DFT results

Measurements on AgSbS2 (C2/c) find a volume of 23.17 Å³/atom (diffraction). We ran DFT-r2SCAN on AgSbS2 (P4mm) and found that its average volume per atom is 22.2 Å³ per atom.
We ran r²SCAN+D3(BJ) on a Nb atom occupying a Mo lattice site (Nb_Mo) (site 2 of 3) in WMo₃S₇Te (#6) (1 of 12 replaced) and found that its theoretical widest gap in the density of states around EF is 0.324 eV and its theoretical E_LUMO − E_HOMO is 0.000 eV.
We ran DFT-PBEsol on Sn substituting for In (4-fold site) in tetragonal InTe (I4/mcm) (1 in 16) (remark: doubtful: the moment doesn't fit the electron count, so bands are partly filled on this k-mesh) and found that its total spin magnetic moment of the cell is 0.749 μ_B and its highest spin moment of any atom is 0.082 μ_B.
When the (110) surface of Ta₅Mo₃ (#123) (11.4-Å-thick slab) is calculated with r²SCAN+SOC, the DOS within ~0.2 eV of EF is 0.729 states/eV per atom.
When the (110) surface of CuAlGe (#216) (10.1-Å-thick slab) is calculated with DFT (LDA), the theoretical E_gap is 0.00 eV.
When a N atom occupying an O lattice site (N_O) in BaIn₂O₄ (#141) (1 of 16 replaced) is calculated with mBEEF (remark: doubtful: it includes the strain energy of another functional's geometry), the substitution energy E_sub is 4.84 eV.
When a Ti atom occupying a Si lattice site (Ti_Si) (10-fold site) in pentaniobium trisilicide (#69) (1 of 12 replaced) is calculated with DFT-r2SCAN, the substitution energy E_sub is 2.86 eV.
We ran r²SCAN+rVV10 on Ga substituting for Mn in a sheet of VMn3Te8 (1 in 9) (remark: doubtful: it includes the strain energy of another functional's geometry) and found that its substitution energy E_sub is 1.03 eV.
When the (100) surface of LaCoSb₂ (#129) (10.9-Å-thick slab) is calculated with r²SCAN+rVV10, the WF is 4.02 eV.
We ran DFT-PBEsol on a Si atom occupying a Ga lattice site (Si_Ga) (site 2 of 2) in Ga₃AlAs₄ (#25) (16.7% Si doping) and found that its cell length a is 4.053 angstrom, its length of lattice vector b is 8.066 angstrom, its cell length c is 5.631 angstrom, its ⟨d⟩ from the doped site to its 4 NNs is 2.410 angstrom and its relative change in volume per atom is -0.003 %.
We ran r²SCAN+SOC on a Ca atom occupying an Yb lattice site (Ca_Yb) in YbPdCu₄ (#216) (1 of 4 replaced) (remark: doubtful: the average over energy may be far from the value at the Fermi level itself, and can even change the other way) and found that its DOS within ~0.4 eV of EF is 1.424 states/eV per atom.
When the (112̄0) surface of Hf₂InN (#160) (6.4-Å-thick slab) is calculated with DFT-r2SCAN, the surface energy per unit area is 1.77 J m⁻².
We ran DFT-HSE06 on the (010) surface of MgCd2S3 (Cmc21) (3.5 Å film) and found that its electron affinity is 3.05 eV.
We ran MACE-MPA-0 (machine-learned potential) on a Pd atom occupying a Pt lattice site (Pd_Pt) in Hf₅Co₂Pt (#69) (1 of 4 replaced) (remark: doubtful) and found that its substitution energy E_sub is 1.03 eV.
We ran DFT-HSE06 on the (001) surface of Sr₅Ga₂ (#15) (8.1-Å-thick slab) and found that its theoretical E_gap is 0.00 eV.
We ran DFT-HSE06 on YAuBi₂ (#123) and found that its DOS within ~0.4 eV of EF is 0.427 states/eV per atom.